{"formula": "Ti2VN3", "sg": "I4/mmm", "case": "(001) surface, 18.8 Å film", "xc": "DFT-LDA", "calculated band gap E_g [eV]": 0.00}
{"formula": "InGaSb2", "sg": "P3m1", "case": "(11-20) surface plane, 9.1 Å thick", "measured": "bulk Ga0.5In0.5Sb (alloy, F-43m): band gap = 0.43 eV", "xc": "DFT-LDA", "calculated direct band gap [eV]": 0.897}
{"formula": "Ta2NbC3", "sg": "P-3m1", "case": "(10-10) surface plane, 11.0 Å thick", "xc": "optB88-vdW", "remark": "doubtful: it includes the strain energy of another functional's geometry", "surface energy per unit area [J m-2]": 3.58}
{"formula": "ZnGeN2", "sg": "R3m", "case": "(11-20) surface plane, 9.7 Å thick", "measured": "bulk ZnGeN2 (Pna21): band gap = 3.4 eV (photoluminescence)", "xc": "HSE06+D3(BJ)", "calculated band gap E_g [eV]": 1.20}
{"formula": "Pb4Hf2ZrNbO12", "sg": "I4/mmm", "xc": "MACE-MPA-0 (machine-learned potential)", "cell volume per atom [Å³/atom]": 14.4}
{"formula": "HfZrTa4Nb6N12", "sg": "Cm", "xc": "r2SCAN meta-GGA", "DOS within ~0.4 eV of E_F [states/eV per atom]": 0.269, "enthalpy of mixing ΔH_mix from the Pm end members HfTa2Nb3N6 and ZrTa2Nb3N6 [meV atom⁻¹]": 0.046}
{"formula": "YTaO4", "sg": "P21/c", "case": "(010) surface, 4.9 Å film", "measured": "YTaO4 (P2/c): optical gap = 5.1 eV (at an unstated temperature, from absorption and luminescence, on a powder)", "xc": "HSE06@PBE", "calculated band gap E_g [eV]": 6.08}
{"formula": "Mo2S3Se", "sg": "C2/m", "case": "two-dimensional (2D) nanosheet, 2-layer-thick film", "xc": "HSE06@PBE", "calculated direct band gap [eV]": 1.967}
{"formula": "LaPdGa3", "sg": "I-4m2", "case": "(100) surface plane, 4.2 Å thick", "xc": "DFT (PBE)", "DOS within ~0.2 eV of E_F [states/eV per atom]": 0.522}
{"formula": "Ta3NbS7Se", "sg": "P3m1", "case": "Cl-on-Se substitution (Cl(Se)), site fraction 1/4", "xc": "r²SCAN+D3(BJ)", "remark": "doubtful: the cells may differ in a second way, such as a distortion that only some of them made, so their differences needn't come from the stated change", "substitution energy E_sub [eV]": -1.35}
{"formula": "CdCl2", "sg": "P-4m2", "case": "two-dimensional (2D) nanosheet, 2-layer-thick film", "measured": "bulk CdCl2 (phase not stated): band gap = 6.7 eV (35 K, approximate, onset of interband transition above exciton peak, reflectance)", "xc": "PBE+D3(BJ)", "calculated band gap E_g [eV]": 3.31}
{"formula": "MgCdTe2", "sg": "P-4m2", "case": "neutral Te interstitial, 32-atom cell, from the pure elements", "xc": "PET-OMat-S+D3(BJ) (machine-learned potential)", "E_f [eV]": 1.39}